Formula; Symmetry; Case; Theory; Volume [Å³ per atom]; experiment
rock-salt BaSe; Fm-3m; external pressure of 1 GPa; PW91; 36; BaSe (Fm-3m) at ambient pressure: volume 35.94 Å³/atom (diffraction)
O3SrZr; Pm-3m; external pressure of 20 GPa; MACE-MPA-0 (machine-learned potential); 13; O3SrZr (Pnma) at ambient pressure: volume 13.79 Å³/atom (diffraction)
Cs2MnS2; Ibam; -; GGA-PBEsol; 32; volume 33.54 Å³/atom (diffraction)
monoclinic HfO2; -; biaxially strained by -1% in the (001) plane; GGA-PBE; 12; unstrained HfO2 (P21/c): volume 11.53 Å³/atom (diffraction)
BaBrPYb; R3m; -; GGA-PBE; 32; -
Ge3IrLa; I4mm; external pressure of 6 GPa; GGA-PBE; 19; -
O4TeTi; Cmmm; -; GGA-PBEsol; 12; -
Ir2Al9; P21/c; -; SevenNet-0 (machine-learned potential); 16; volume 16.23 Å³/atom (diffraction)
SnGe2O6; C2/c; -; rigid-ion Morse (force field); 14; -
BaIr2B2; I4/mmm; -; GGA-PBE; 18; -
Al2BiO6Sc; I-42m; -; DFT-LDA; 10; -
La2MoO6; I-42m; -; PET-OMAD-S (machine-learned potential); 17; volume 14.85 Å³/atom (diffraction)